Crystal	Symmetry	System	Functional	Result	measured
R-Nb2O5	-	+2% (010) biaxial strain, out-of-plane dimension fixed	hybrid DFT (HSE06)	calculated Eg (direct) 4.429 eV; hole effective mass (harmonic mean over directions) 1.931 m₀; strain energy 10.40 meV/atom; mean biaxial stress (tension positive) 5.997 GPa	unstrained Nb2O5 (orthorhombic, Pbam): band gap = 3.5 eV
PbTl2HgBr4	C2/m	(100)-plane biaxial strain: -1%	DFT (r2SCAN)	calculated Eg (direct) 2.583 eV	-
Bi4S3Te3	R3m	-	hybrid DFT (HSE06)	calculated Eg (direct) 0.723 eV	Bi2Te1.5S1.5 (alloy, R-3m): band gap = 0.2 eV (ARPES at 10-80 K)
YAlN2	C2/m	-	WC	calculated Eg (direct) 1.578 eV	-
Sb2Te3	Fmm2	-	HSE06+D3(BJ)	calculated Eg (direct) 0.351 eV	-
Cd7S3Te4	R3m	-	hybrid DFT (HSE06)	calculated Eg (direct) 0.844 eV	-
Zn3Hg5Se4Te4	Cm	P1 order with 50% unlike pairs	hybrid DFT (HSE06)	calculated Eg (direct) 0.203 eV	-
CdCu2SiSe4	Pmn2_1	-	vdW-DF	calculated Eg (direct) 0.585 eV	-
Ga5In3Se5S3	P3m1	+1.5% (0001) biaxial strain, out-of-plane dimension fixed	HSE06+D3(BJ)	calculated Eg (direct) 1.403 eV	-
K2Sb2TeSe3	P1	using the Rb2Sb2TeSe3 cell parameters	SCAN	calculated Eg (direct) 1.612 eV	-
C4H5BrClN3	P-1	pressure: 1.5 GPa	r2SCAN+D3(BJ)	calculated Eg (direct) 2.481 eV	-
CdTe	P4_2/mnm	-	hybrid DFT (HSE06)	calculated Eg (direct) 1.630 eV; hole effective mass (harmonic mean over directions) 0.320 m₀	CdTe (sphalerite, F-43m): band gap = 1.5 eV (at Γ); CdTe (zincblende, F-43m): hole mass = 0.66 m_e (77 K)
SnZnCu2S4	I-4	-3.6% strain along the [110] axis, no transverse cell relaxation	hybrid DFT (HSE06)	calculated Eg (direct) 1.532 eV; strain energy 10.69 meV/atom; uniaxial stress σ (positive in tension) -4.586 GPa	-
ScSe2	C2/m	-	DFT (r2SCAN)	calculated Eg (direct) 1.084 eV	-
InAl3STe5	Cm	on the lattice of InSb3STe5	DD-r2SCANH	calculated Eg (direct) 1.916 eV	-
Mg2Cu4SiGeS6Se2	Cm	at 5 GPa	WC	calculated Eg (direct) 1.189 eV	-